[GGA-PBEsol] CoNi2Cu2 (R3m): lattice constant a = 2.467 Å, lattice constant c = 30.49 Å, density = 9.407 g/cm³, mean distance to the nearest neighbour = 2.447 Å
[GGA-PBEsol] FeCoGeSi (P21): net magnetic moment = 0.27 μB per atom
[GGA-PBE] In3ScAl2N6 (P31m), ε = -2.4% along [11-20], all other strain components zero (remark: without LO-TO splitting): highest zone-center phonon frequency = 684 cm⁻¹
[GLLB-SC] Ba2ZrTiO6 (Amm2), +1.5% (001) biaxial strain: calculated smallest direct gap = 5.274 eV
[r²SCAN+rVV10] GaTaS2Se2 (P2/m): density of states within about 0.2 eV of the Fermi level = 0.124 states/eV per atom
[MACE-MPA-0 (machine-learned potential)] Zn4Bi3Sb (P-6m2): bulk modulus = 50 GPa
[GGA-PBEsol] LaLuO3 (P3m1), -0.8% (0001) biaxial strain: calculated smallest direct gap = 4.309 eV [expt.: unstrained LaLuO3 (perovskite, Pnma): optical gap 5.6 eV]
[Stillinger-Weber (force field)] CdZn2S3 (P63mc): bulk modulus = 82 GPa
[r²SCAN] Ta (Im-3m): elastic constant C44 = 73.66 GPa [expt.: C44 82.47 GPa (bcc, single crystal, 298 K, adiabatic)]
[PBEsol+D3(BJ)] Ag2AlGaSe4 (I-4): volume = 23.4 Å³ per atom
[AM05] CaPbC2O6 (R-3) (remark: doubtful: it includes the strain energy of another functional's geometry): formation energy = -1.84 eV per atom
[SevenNet-l3i5 (machine-learned potential)] BaSrHfTiO6 (Pmmm): volume = 13.6 Å³ per atom
[MS2] PbSc2NbO6 (R32): density of states within about 0.2 eV of the Fermi level = 0.463 states/eV per atom
[GGA-PBEsol] eta-Hf3N2 (R-3m), ε = +2% along [0001], all other strain components zero: calculated band gap = 0.00 eV
[optB88-vdW] In2PSb (P3m1) (remark: without LO-TO splitting): highest zone-center phonon frequency = 280 cm⁻¹
[revPBE] InVO3 (R3c), uniaxially strained by -3.6% along [0001]: net magnetic moment = 0.39 μB per atom
[GGA-PBE] Cu6RuPdN2 (P4/mmm): net magnetic moment = 0.18 μB per atom
[GGA-PBEsol] CuPt-ordered InGaSb2 (R3m): density of states within about 0.2 eV of the Fermi level = 0.027 states/eV per atom, energy relative to the P3m1 structure = -1.99 meV/atom
[rev-vdW-DF2] Sr (Im-3m): volume = 55.3 Å³ per atom [expt.: Sr (Fm-3m): volume 56.32 Å³/atom (diffraction)]
[r²SCAN] HfSi3C4 (P3m1): volume = 11.6 Å³ per atom
[GGA-PBEsol] Sr2TiMnO6 (P4/mmm), uniaxially strained by +2% along [100] (remark: not the ground state): net magnetic moment = 0.30 μB per atom
[GGA-PBE] LiPt6Pd (P4/mmm), uniaxially strained by -3% along [001]: density of states within about 0.2 eV of the Fermi level = 1.063 states/eV per atom, energy relative to the unstrained cell = 6.212 meV/atom, uniaxial stress, positive in tension = -4.376 GPa
[GGA-PBE] chalcopyrite CuGaSe2, +1% (001) biaxial strain: volume = 23.0 Å³ per atom [expt.: unstrained CuGaSe2 (I-42d): volume 21.76 Å³/atom (293 K, diffraction)]
[GGA-PBE] W3AlC2 (P63/mmc): density of states within about 0.4 eV of the Fermi level = 0.613 states/eV per atom